Calculated properties

TaMoAs<sub>2</sub> in Imm2 / DFT-r2SCAN / ΔE<sub>f</sub>: -0.43 eV per atom
AgAuZnSiSe4 in I-4 / DFT-HSE06 / calculated E<sub>g</sub> (direct): 1.005 eV
BaMnSb in P4/nmm / PBEsol+SOC (remark: not the ground state) / near-Fermi-level density of states (DOS, window half-width ≈ 0.2 eV): 0.744 states/eV per atom / largest atomic spin magnetic moment: 3.619 μ_B / maximum absolute local orbital moment: 0.043 μ_B
In<sub>2</sub>GaP<sub>3</sub> in I-4m2, pressure: 2 GPa / DFT-PBEsol / average volume per atom: 22.9 Å3/atom
Cs<sub>2</sub>MoF<sub>5</sub> in P4/mmm / DFT-PBEsol (remark: not the ground state) / Voigt–Reuss–Hill shear modulus: 11.67 GPa / VRH Young's modulus: 29.90 GPa / elastic stiffness constant C<sub>11</sub>: 30.61 GPa / elastic stiffness constant C<sub>12</sub>: 8.13 GPa / elastic stiffness constant C<sub>13</sub>: 11.75 GPa / elastic stiffness constant C<sub>33</sub>: 116.8 GPa
LaFe<sub>2</sub>SbAs in Cmcm / HISS (remark: doubtful: the cell isn't fully relaxed) / total magnetic moment per atom: 1.33 μB/atom
zinc gallium selenide (ZnGa<sub>2</sub>Se<sub>4</sub>) in P-42m / DFT-HSE06 / softest optical mode frequency at q = 0 (negative if unstable): 77.58 1/cm
ScBiO<sub>3</sub> in Cc, +1.5% equibiaxial strain in (001) / DFT-PBEsol / average volume per atom: 13.8 Å3/atom [observed: unstrained ScBiO3 (C2): volume 13.73 Å³/atom (diffraction)]
AuSeBr in P-1 / HSE06+D3(BJ) / highest Γ-point phonon frequency of the simulation cell: 275.9 1/cm
TaTi<sub>2</sub>Mo<sub>5</sub> in I4/mmm / DFT-r2SCAN / electrical resistivity at 300 K: 12.6 μΩ·cm
NaInSe2 in P-3m1, -2% biaxial strain in the (0001) plane / DFT-PBEsol / strain-induced change in total energy: 6.756 meV per atom / average in-plane normal stress (+ tensile, − compressive): -2.337 GPa
cubic boron nitride, +2% [001] uniaxial strain, lateral dimensions fixed / DFT (LDA) / average ε<sub>∞</sub>: 4.552 / long-wavelength index of refraction (isotropic average): 2.134 / Δn (n<sub>e</sub> − n<sub>o</sub>): 0.022 [observed: unstrained BN (cubic, F-43m): refractive index 2.12; unstrained BN (hexagonal layered (hBN), P63/mmc): size of the birefringence 0.9 (single crystal, at 250 nm, optically negative, imaging spectroscopic ellipsometry); unstrained BN (zincblende, F-43m): electronic permittivity 4.5]
zirconium disulfide (ZrS<sub>2</sub>) in P6<sub>3</sub>mc, +3% strain applied along the [11-20] axis / DFT (LDA) (remark: without LO-TO splitting) / top zone-centre optical mode: 337 1/cm [observed: unstrained ZrS2 (1T trigonal (phase I), P-3m1): highest zone-centre phonon 332.7 cm⁻¹ (powder, Raman scattering)]
Co3Si in P63/mmc, +2.4% uniaxial strain along [0001] / PBEsol+DMFT / highest long-lived on-site d-electron moment in the paramagnetic (PM) phase: 0.294 μ_B / maximum equal-time d-shell moment: 1.443 μ_B / quasiparticle mass enhancement: 1.575
zirconium disilicide (ZrSi<sub>2</sub>) in Cmcm / LAK / calculated VBM–CBM gap: 0.00 eV [observed: band gap 0 eV (metallic, no gap)]
RbBrF2 in R-3m, -1.5% biaxial strain in the (0001) plane / r2SCAN+D3(BJ) / softest optical mode frequency at q = 0 (negative if unstable): 72.00 1/cm / average ε<sub>∞</sub>: 2.142 / long-wavelength index of refraction (isotropic average): 1.464 / Δn (n<sub>e</sub> − n<sub>o</sub>): 0.206